WP2 in C2/m, -3% uniaxial strain along [010] by DFT (PBEsol) => unit-cell parameter a 8.483 angstrom, lattice constant b 3.055 angstrom, unit-cell parameter c 7.512 angstrom, D_calc 9.598 g/cm3, average nearest-neighbour interatomic distance 2.372 angstrom, shortest P–neighbor distance in the first coordination shell 2.182 angstrom; vs experiment: WP2 (alpha, monoclinic OsGe2-type, C2/m): a = 8.49, b = 3.162, c = 7.456 Å (single crystal, single-crystal X-ray diffraction, on the paper's own axes); unstrained WP2 (α, C2/m): density 9.3 g/cm³
Re₃WS₄Se₄, isolated sheet by DFT-LDA => ΔH_f -0.41 eV per atom
C54 TiSi2 in Fddd, at 6 GPa by DFT-LDA => theoretical E_g 0.00 eV; vs experiment: TiSi2 (Fddd) at ambient pressure: band gap 0 eV (a metal, no gap)
cubic Cs₂NaYF₆ in Fm3̄m, No. 225, same cell size and shape as Cs₂NaBiF₆ by DFT (PBE) => Hill-averaged shear modulus G_H 13.11 GPa, Young's modulus (Voigt–Reuss–Hill average) 33.22 GPa, elastic modulus C11 35.46 GPa, elastic modulus C12 17.85 GPa, elastic modulus C44 17.13 GPa
hexagonal Nb₃Ni₃GeSi₂ in P6̄2m, No. 189, at 12 gigapascals by DFT (PBEsol) => N(E) within ~0.2 eV of E_F 0.771 states/eV per atom
orthorhombic CsBaBr₃ in Pnma, No. 62 by DFT-LDA => CBM effective mass 0.33 m₀
InGaO3 in R-3, +2% biaxial strain in the (0001) plane, other dimensions held by SevenNet-l3i5+D3(BJ) (machine-learned potential) (remark: without LO-TO splitting) => maximum zone-center phonon frequency (no LO-TO splitting) 590 cm^-1
GeSe, isolated sheet, uniaxially strained by +0.75% along a shortest lattice vector by DFT (PBE) => ionization energy 4.54 eV
orthorhombic ZrW₂N₃ in Immm, No. 71 by MS2 (remark: doubtful: it includes the strain energy of another functional's geometry) => ΔH_f -0.49 eV per atom
monoclinic FeTi₂S₄ in C2/m, No. 12, +3% (001) biaxial strain by DFT-LDA => atomic volume 14.9 A^3/atom
orthorhombic Ag₆InBi in Pmm2, No. 25 by PBE+D3 (remark: doubtful: it includes the strain energy of another functional's geometry) => ΔH_f 0.00 eV per atom
orthorhombic Al₅P₄As in Imm2, No. 44, under uniaxial strain of -3% in the [100] direction, other dimensions fixed by HSE06@PBE => theoretical E_g 1.82 eV